cubic Laves phase ZrZn2 by RPBE -> lattice constant a 7.474 Å [expt.: a = 7.39 Å (cubic)]
cubic BN by PBE+D3 -> isotropic shear modulus 391 GPa, isotropic Young's modulus 875 GPa, isotropic Poisson's ratio 0.118, elastic constant C11 794 GPa, elastic constant C12 175 GPa, elastic constant C13 175 GPa [expt.: shear modulus = 405 GPa (cubic, polycrystal, 298 K), Young's modulus = 900 GPa (cubic, polycrystal, 298 K, binderless sintered, grain size 2-12 um), Poisson's ratio = 0.12 (single crystal, dense-aggregate value from single-crystal elastic constants), C11 = 820 GPa (cubic (c-BN)), C12 = 190 GPa]
SrSn2Se4 (Fdd2) by SCAN (remark: it relaxed far from the starting structure) -> volume 30.7 Å³ per atom [expt.: volume = 28.99 Å³/atom (293 K, diffraction)]
LaCuOS (P4/nmm) by r2SCAN+rVV10 -> volume 16.6 Å³ per atom [expt.: volume = 17.00 Å³/atom (diffraction)]
dhcp La (P63/mmc) by optB88-vdW -> bulk modulus 28 GPa [expt.: bulk modulus = 24.3 GPa (dhcp)]
rock-salt TmAs (Fm-3m) by PBE -> volume 23.6 Å³ per atom [expt.: volume = 23.28 Å³/atom (diffraction)]
GdRh2 (Fd-3m) by HSE06+D3 -> net magnetic moment 2.32 μB per atom [expt.: saturation moment per atom = 2.27 μB (cubic Laves)]
β-LiGaO2, with r2SCAN cell and atomic positions by G0W0 from HSE06 -> calculated band gap 6.69 eV [expt.: optical gap = 5.6 eV (at an unstated temperature, on a sample made by ion exchange)]